Cd5S4Se [Imm2]
functional: PBEsol
remark: without LO-TO splitting
highest-frequency Γ mode without LO–TO splitting: 290 1/cm

CaNb2Ru3 [P4/mmm]
functional: r2SCAN
e-ph resistivity at 300 K (I ∥ ab): 35.66 μΩ·cm
300 K lattice-scattering resistivity along c: 23.87 μΩ·cm
e-ph coupling constant: 0.219
electronic mean free path at T = 300 K: 18.07 nm

Ga3Al2As3P2 [Cm], +0.75% shear strain between [001] and [010]
functional: r2SCAN
remark: without LO-TO splitting
highest-frequency Γ mode without LO–TO splitting: 432 1/cm

CuRhS2 [P-3m1]
functional: HSE06
calculated band gap Eg: 0.92 eV

Ta3W5N8 [C2/m]
functional: optB88-vdW
remark: doubtful: it includes the strain energy of another functional's geometry
enthalpy of mixing ΔH_mix from the P63mc end members WN and TaN: -18.91 meV/atom

Y2Rh4Ga3BC2 [Amm2]
functional: r2SCAN
DOS within ~0.4 eV of EF: 0.452 states/eV per atom
max. Γ phonon freq. (computed cell): 994.6 1/cm

Mo3N [R-3c]
functional: HSE06
formation energy: -0.15 eV atom⁻¹

BaGa6 [P4/mmm]
functional: PET-MAD-S 1.6 (machine-learned potential)
frequency of the lowest Γ-point optical mode (negative values denote imaginary frequencies): 24.61 1/cm

CdZn3Te4 [Pmm2]
functional: Stillinger-Weber (force field)
max. Γ phonon freq. (computed cell): 274.1 1/cm

Al4PAs2Sb [P-4m2]
functional: PBEsol
frequency of the lowest Γ-point optical mode (negative values denote imaginary frequencies): 62.60 1/cm

AuZn2Al6 [P-62m]
functional: r2SCAN+rVV10
DOS within ~0.2 eV of EF: 0.247 states/eV per atom

Y3AuAg2 [P-3m1]
functional: PET-OMAD-S (machine-learned potential)
frequency of the lowest Γ-point optical mode (negative values denote imaginary frequencies): 46.70 1/cm

ZrTaAu8 [Cmmm]
functional: PBEsol
formation energy: -0.17 eV atom⁻¹

LiYOS [P4/nmm]
functional: PET-MAD-S 1.6+D3(BJ) (machine-learned potential)
elastic modulus C44: 23.67 GPa
Poisson's ratio (Voigt–Reuss–Hill average): 0.259
polycrystalline longitudinal sound velocity: 5.768 km/s
S-wave velocity of the polycrystalline material: 3.290 km/s
Debye characteristic temperature from elastic data: 437.4 K

Sb2SnSe5 [P1]
functional: r2SCAN+D3(BJ)
cell parameter a: 6.546 Å
b lattice parameter: 6.846 Å
unit-cell parameter c: 7.013 Å
mass density: 4.705 g cm⁻³
average nearest-neighbor distance ⟨dNN⟩: 2.561 Å
minimum distance from Sn to its nearest neighbors: 2.545 Å

baddeleyite-type NbNO
functional: r2SCAN
average distance from O to its 3 nearest neighbors: 2.079 Å

MgCd2WO6 [R3], at 2.5 GPa
functional: r2SCAN
cell parameter a: 5.402 Å
unit-cell parameter c: 13.53 Å
mass density: 7.709 g cm⁻³
average nearest-neighbor distance ⟨dNN⟩: 1.986 Å
minimum distance from W to its nearest neighbors: 1.901 Å
maximum first-shell bond length around tungsten: 1.941 Å

Sn3SiGe4 [Amm2], +1% biaxial strain in the (100) plane
functional: GFN1-xTB (tight binding)
frequency of the lowest Γ-point optical mode (negative values denote imaginary frequencies): 35.05 1/cm

MgHgTh2N4 [Pmm2]
functional: rev-vdW-DF2
remark: doubtful: it includes the strain energy of another functional's geometry
formation energy: -1.02 eV atom⁻¹

SrAu2CuSn [I-4m2]
functional: PBEsol
volume: 21.9 Å³ per atom

BeHgZn2S4 [R3m]
functional: r2SCAN
εs: 11.1

Al3NAs2 [I-4m2], at 4 GPa
functional: HSE06
calculated band gap Eg: 1.09 eV

SiSn [P-6m2], at 3 GPa
functional: B1WC
calculated smallest valence-to-conduction band gap at the same k-point: 0.951 eV

AuC2N3 [Cmcm]
functional: MS1
CBM effective mass: 0.26 mₑ

InGa6P7 [R3m], +2% biaxial strain in the (0001) plane, other dimensions held
functional: r2SCAN+rVV10
calculated band gap Eg: 1.34 eV

h-BN [P63/mmc]
functional: HSE06
calculated band gap Eg: 5.48 eV
experimental value: band gap = 6.5 eV (hexagonal, approximate value)

BaNiSnGe2 [I4mm]
functional: HSE06
remark: without LO-TO splitting
highest-frequency Γ mode without LO–TO splitting: 197 1/cm

B-Ta2O5 [C2/c]
functional: r2SCAN
cell parameter a: 12.82 Å
b lattice parameter: 4.867 Å
unit-cell parameter c: 5.534 Å
mass density: 8.753 g cm⁻³
average nearest-neighbor distance ⟨dNN⟩: 1.890 Å
∠(a, c) of the conventional cell: 103.8 deg
experimental value: a = 12.785, b = 4.854, c = 5.528 Å (X-ray powder diffraction, on the paper's own axes); Ta2O5 (phase not stated): density = 8.2 g/cm³ (printed as specific gravity)

GaAl2P2As [I-4m2]
functional: PBEsol+D3(BJ)
calculated smallest valence-to-conduction band gap at the same k-point: 1.621 eV

Rh5Cu [P4/mmm]
functional: HISS
calculated band gap Eg: 0.00 eV

ZrPt5Sb [P4/mmm]
functional: PBEsol
remark: without LO-TO splitting
highest-frequency Γ mode without LO–TO splitting: 216 1/cm

HfAsP [P4/nmm]
functional: PBEsol
volume: 16.9 Å³ per atom